Formula  Space group  System  Method  Result  observed
Ho5Pt3  P4/ncc  -  GGA-PBEsol  ρ 12.66 g/cm3; N(EF) 0.97 per eV per atom  -
HgCdIn6Ge6Sb2O28  C2/m  -  r²SCAN  V/N 11 A^3/atom  -
Li2O  No. 162  -  r²SCAN  bulk elastic modulus 63 GPa  Li2O (antifluorite (alpha), Fm-3m): bulk modulus = 75 GPa (powder XRD under pressure)
CuZn23O24  Cmmm  -  r2SCANh  V/N 10 A^3/atom  -
Cs3Bi7O9Te3  P63  neutral Bi vacancy, Bi-rich  r²SCAN  E_form 1.5 eV  -
Sc4Ir3Hg3  No. 123  -  r²SCAN  weighted surface energy of the Wulff shape 0.94 J/m2; Wulff area fraction of the main facet family 49 %; equilibrium crystal shape (ECS) flatness 2.26; elongation of the equilibrium crystal shape 1; degree of sphericity of the equilibrium crystal habit 0.83; formation energy ΔEf for a 5 nm crystallite -0.609 eV per atom  -
K2TaNbO6(201)  No. 123  -  r²SCAN  E_surf 1.1 J/m2  -
InRh12Sb10Se13  No. 1  -  r2SCAN+rVV10  bulk elastic modulus 127 GPa  -